| crystal | symmetry | case | method | remark | result | measured |
|---|---|---|---|---|---|---|
| CdBe<sub>5</sub>O<sub>6</sub> | Cm, monoclinic | V<sub>Be</sub><sup>×</sup> (site 1 of 5), supercell of 36 atoms | HSE06+D3(BJ)-ATM | - | calculated max. energy gap near E<sub>F</sub> 3.557 eV; calculated E<sub>gap</sub> (HOMO-LUMO) 0.000 eV; total magnetization of the cell 2 μB; maximum site-projected spin moment 0.392 μB | - |
| CuPt-type GaInP<sub>2</sub> | - | - | PBEsol | - | calculated max. energy gap near E<sub>F</sub> 0.436 eV; calculated E<sub>gap</sub> (HOMO-LUMO) 0.436 eV | band gap 1.85 eV (CuPt-ordered, 298 K, ordered alloy, smallest gap observed) |
| rhombohedral CrCl<sub>3</sub> | - | V<sub>Cr</sub><sup>×</sup>, supercell of 32 atoms | rVV10 | - | calculated max. energy gap near E<sub>F</sub> 1.266 eV; calculated E<sub>gap</sub> (HOMO-LUMO) 0.000 eV | undoped CrCl3 (R-3): optical gap 1.76 eV (single crystal, low-temperature absorbance) |
| Zn<sub>4</sub>SeTe<sub>3</sub> | R3m, rhombohedral | V<sub>Zn</sub><sup>×</sup> (site 1 of 4), supercell of 32 atoms | RPBE | - | calculated max. energy gap near E<sub>F</sub> 0.822 eV; calculated E<sub>gap</sub> (HOMO-LUMO) 0.000 eV | - |
| Ti<sub>2</sub>AlCuO<sub>6</sub> | R3, rhombohedral | V<sub>Al</sub><sup>×</sup>, supercell of 40 atoms | B3LYP | - | calculated max. energy gap near E<sub>F</sub> 1.260 eV; calculated E<sub>gap</sub> (HOMO-LUMO) 0.902 eV; total magnetization of the cell 3 μB; maximum site-projected spin moment 0.741 μB | - |
| nevskite (BiSe) | P-3m1 | S substituting for Se (site 1 of 3), 1 in 18 | PBE0 | - | calculated max. energy gap near E<sub>F</sub> 0.809 eV; calculated E<sub>gap</sub> (HOMO-LUMO) 0.809 eV | - |
| InAlN<sub>2</sub> | P3m1, trigonal | - | PBE+D3(BJ) | - | calculated max. energy gap near E<sub>F</sub> 1.074 eV; calculated E<sub>gap</sub> (HOMO-LUMO) 1.074 eV | Al0.5In0.5N (alloy, wurtzite, P63mc): optical gap 2.56 eV (film, sputtered on sapphire, degenerate n-type 10^20-10^21 cm-3, Burstein-Moss shifted) |
| Mo<sub>2</sub>SeTe<sub>3</sub> | P3m1, trigonal | - | r2SCAN+D3(BJ) | - | calculated max. energy gap near E<sub>F</sub> 0.661 eV; calculated E<sub>gap</sub> (HOMO-LUMO) 0.661 eV | - |
| antifluorite PtK<sub>2</sub>Cl<sub>6</sub> | Fm-3m, cubic | - | PBE | - | calculated max. energy gap near E<sub>F</sub> 1.721 eV; calculated E<sub>gap</sub> (HOMO-LUMO) 1.721 eV | - |
| SnPbTe<sub>2</sub> | R-3m, rhombohedral | Sb<sub>Pb</sub>, 14.3% Sb-doped | LDA | - | calculated max. energy gap near E<sub>F</sub> 0.242 eV; calculated E<sub>gap</sub> (HOMO-LUMO) 0.000 eV | - |
| Cd3S2Se | P3m1 | - | HSE06@PBE | - | calculated max. energy gap near E<sub>F</sub> 1.463 eV; calculated E<sub>gap</sub> (HOMO-LUMO) 1.463 eV | - |
| InAl<sub>3</sub>PAs<sub>3</sub> | Pm, monoclinic | - | HSE06@PBE | - | calculated max. energy gap near E<sub>F</sub> 2.211 eV; calculated E<sub>gap</sub> (HOMO-LUMO) 2.211 eV | - |
| Sn<sub>2</sub>GeSe<sub>6</sub> | C2/m, monoclinic | V<sub>Se</sub><sup>×</sup> (next to 2 Ge and 1 Sn), supercell of 27 atoms | revPBE+D3(BJ) | - | calculated max. energy gap near E<sub>F</sub> 0.399 eV; calculated E<sub>gap</sub> (HOMO-LUMO) 0.000 eV | - |
| NbLi<sub>4</sub>KO<sub>5</sub> | P-1, triclinic | V<sub>O</sub><sup>×</sup> (site 4 of 5), supercell of 44 atoms | HSE06 | doubtful | calculated max. energy gap near E<sub>F</sub> 2.740 eV | - |
| Zn<sub>3</sub>CdS<sub>3</sub>Se | P3m1, trigonal | Se<sub>S</sub><sup>×</sup> (next to 3 Cd and 1 Zn), +3% biaxial strain in the (0001) plane of the ordered structure, 32-atom supercell | PBE+D4 | - | calculated max. energy gap near E<sub>F</sub> 1.321 eV; calculated E<sub>gap</sub> (HOMO-LUMO) 1.321 eV | - |
| Sc2GaAlO6 | Cm | - | B3LYP | - | calculated max. energy gap near E<sub>F</sub> 4.940 eV; calculated E<sub>gap</sub> (HOMO-LUMO) 4.940 eV | - |